Computed values

Task: estimate the r2SCAN+SOC result for CrMnB2 in Amm2.
Answer: density of states within about 0.2 eV of the Fermi level 0.495 states/eV per atom, largest spin moment on one atom 2.627 μB and largest orbital moment on one atom, in size 0.010 μB

Task: estimate the DFT-r2SCAN result for Cs4GaBr5 in I4.
Answer: energy of formation -1.80 eV per atom

Task: estimate the PBE0+SOC result for Zn3Mg2S2Te3 in R3m.
Answer: calculated band gap 1.95 eV

Q: What does DFT-HSE06 give for copper indium sulfide in C2/m?
A: The highest zone-centre vibration of the computed cell is 409.0 cm⁻¹.

Task: estimate the SCAN result for AgYSeS in P3m1 (1 + 1 superlattice).
Answer: volume 24.5 Å³ per atom

Task: estimate the DFT-r2SCAN result for Al3NP2 in P-4m2.
Answer: energy of formation -0.80 eV per atom

Q: What does SOGGA give for Zn2PtHf in Fm-3m?
A: The density of states within about 0.2 eV of the Fermi level is 0.367 states/eV per atom and the mean Fermi velocity is 4.122 10⁵ m/s.

Task: estimate the evGW0@r2SCAN result for ordered Mg0.5Zn0.5O in P4/mmm (-0.5% uniaxial strain along [110]).
Answer: calculated band gap 4.12 eV
Experiment gives Mg0.5Zn0.5O (alloy, P63mc) a band gap of 4.5 eV (film).